r²SCAN+rVV10 predicts that the La-Ga compound La3Ga (space group Pm-3m) has a volume of 29.4 Å3/atom.
As measured, Na2TeO3 (P21/c) has a formation enthalpy of -1003 kJ/mol. r²SCAN+rVV10 predicts that Na2TeO3 (space group P2_1/c) has an E_f of -1.63 eV per atom.
r²SCAN predicts that HgSn(BO3)2 (space group R-3) has an electron effective mass m* of 0.45 mₑ.
linear response in PBEsol gives the Tc-Be compound TcBe2 (space group P6_3/mmc) a λ_ep of 0.45.
r²SCAN predicts that potassium cadmium arsenide (KCd4As3) (space group R-3m) has a mass per unit volume of 5.60 g/cc, a signed distance to the hull of all other phases (positive above) of -26 meV atom⁻¹, a cohesion energy of 2.07 eV per atom and a density of states at the Fermi level of 0.01 per eV per atom.
r²SCAN+rVV10 predicts that Ba3AsN (space group P6_3/m) has a volume of 30.0 Å3/atom.
In the lab, LiInS2 (Pna21) shows a refractive index of 2.1734 (at 1064 nm, greatest principal value, 293 K). r²SCAN, of the electrons alone, at long wavelengths predicts that LiInS2 (space group Pna21) has a RI of 2.142 and a birefringence of 0.043.
an optimally tuned hybrid (PBE-based) predicts that thallium gold chloride (TlAuCl4) (space group C2/c) has a SR exact-exchange weight from optimal tuning of 37.1 % and a position variance ⟨r²⟩ − ⟨r⟩² of the tuning Wannier function of 1.34 Å².
r²SCAN+D4 predicts that SbOBr (space group P2_1) has a highest Γ-point phonon frequency without LO–TO splitting of 632 cm^-1, a position of the strongest Raman peak of 162 cm^-1, a scattering efficiency S of the strongest band at Raman shifts above 50 cm⁻¹ of 1942.5 10⁻⁹ per cm and steradian, a total Raman dS/dΩ (non-LO modes with ω > 50 cm⁻¹) of 5552.3 10⁻⁹ per cm and steradian and a contribution of the strongest Raman mode to the total peak area above 50 cm⁻¹ (without longitudinal optical modes) of 35 %.
r²SCAN+rVV10 gives Cs2InTe2Se2 (space group P-4m2) an optical transmission window width above the lowest-energy plasmon of 0.86 eV, a hyperbolic window width ΔE of 2.07 eV, a chroma C* of 51, a L* colour parameter of 70, an a* of 1 and a b* of 51.
a calculation of effective masses (r²SCAN on HSE06's structure, without spin-orbit coupling) gives CdZnGe2O6 (space group R3) an energy separation between the VBM and the opposite-spin valence band edge of 0.00 eV.
a calculation of effective masses (r²SCAN on HSE06's structure, without spin-orbit coupling) predicts that calcium lead oxide (Ca3PbO4) (space group Pm-3m) has a direction-averaged hole mass of 0.15 mₑ, an electron density-of-states effective mass of 1.79 mₑ, a minimum directional electron effective mass of 0.78 mₑ, an electron effective mass in the heaviest direction of 0.78 mₑ, a CB to CB+1 separation ΔE at the CBM k-point of 0.00 eV and a valence-band DOS effective mass of 0.14 mₑ.
r²SCAN+rVV10, for the best-conducting or the mean polarisation gives sodium thorium selenide (NaTh2Se6) (space group Pmm2) a photon energy for an interband contribution of 1 to the imaginary permittivity (light polarized along the best-conducting direction or polarization-averaged) of 1.46 eV.
r²SCAN+rVV10 predicts that the Ca-Rh-Ir compound Ca2Rh3Ir (space group R-3m) has a volume of 17.4 Å3/atom.
r²SCAN+rVV10 gives Rb3Ga4AsBr12 (space group I23) a highest Γ-point phonon frequency without LO–TO splitting of 272 cm^-1, a dominant Raman peak position (120–400 cm⁻¹ window) of 155 cm^-1, a scattering efficiency S of the strongest band at Raman shifts from 120 to 400 cm⁻¹ of 450.1 10⁻⁹ per cm and steradian, a differential Raman cross-section per unit volume summed over all non-LO lines between 120 and 400 cm⁻¹ of 565.7 10⁻⁹ per cm and steradian and a Raman area ratio A_peak/A_total (strongest peak within 120–400 cm⁻¹ over full spectrum) of 37 %.
r²SCAN gives CaIn2N2 (space group P63/mmc) a r2SCAN-calculated ε_inf of 8.28.
r²SCAN with independent particles and HSE06's gap predicts that palladium bromide (PdBr2) (space group P2_1/c) (gap: HSE06, wavelength: 589, thickness: 500) has a high-frequency dielectric constant ε_∞ in the independent-particle approximation of 8.96.
r²SCAN predicts that the Mg-Ir-Al compound MgIr3Al2 (space group Cmmm) has a line resistivity at 8 nm linewidth and 300 K (square cross-section, r2SCAN) of 11.7 μΩ·cm and a charge-carrier thermal conductivity κ_e (300 K) of 375 W/mK.
r²SCAN predicts that MgTi2CN2 (space group P6_3/mmc) has a bulk modulus B of 226 GPa.
r²SCAN predicts that zirconium cobalt germanide (ZrCo2Ge2) (space group I4/mmm) has a volume of 14.5 Å3/atom.
As measured, TaS2 (hexagonal) has a density of 6.86 g/cm³ (298 K). optB86b-vdW predicts that 3R-TaS2 (space group R3m) has a mass per unit volume of 7.01 g/cc, a signed distance to the hull of all other phases (positive above) of -5 meV atom⁻¹ and a density of states at the Fermi level of 0.79 per eV per atom.
As measured, BaBrF (P4/nmm) has a band gap of 8.3 eV (excitation spectrum threshold). HSE predicts that matlockite-type BaBrF (space group P4/nmm) has a calculated minimum direct band gap of 6.07 eV.
r²SCAN with independent particles and HSE06's gap gives Ge2SeS (space group Pmc2_1) a maximum theoretical power conversion efficiency (PCE) of a solar absorber layer 50 nm thick of 9.2 %.
r²SCAN, for the best-conducting or the mean polarisation gives MgPdSn (space group Pnma) an energy ħω_pl of the lowest plasma resonance (highest-conductivity or mean polarisation) of 14.04 eV.
r²SCAN predicts that rubidium sodium fluoride (Rb3NaF4) (space group R-3m) has a volume of 19.5 Å3/atom.
r²SCAN gives Na2Au8InAl7 (space group C2) a frequency of the lowest-lying optical mode of 17 cm^-1, a highest Γ-point phonon frequency without LO–TO splitting of 389 cm^-1 and a ν(Na) for oscillation in unison with its own images of 79 cm^-1.
GGA-PBEsol predicts that yttrium nickel beryllium silicide (YNiBeSi) (space group Cmcm) has a calculated band gap E_g of 0.00 eV.
r²SCAN gives Zr4Te3S (space group P-6m2) a volume of 22.5 Å3/atom.
r²SCAN gives lutetium nickel germanide (LuNiGe3) (space group Cmmm) a Fermi velocity of 7.18 10⁵ m/s.
r²SCAN+rVV10 predicts that ZrIBr (space group Pnma) has a volume of 28.9 Å3/atom.
r²SCAN+rVV10 gives TcN (space group F-43m) an E_f of -0.03 eV per atom.
PBEsol, at 300 K with vibrations predicts that Zr2TaCN2 (space group P-3m1) has a PBEsol volume at 300 K including vibrational effects of 11.73 Å3/atom.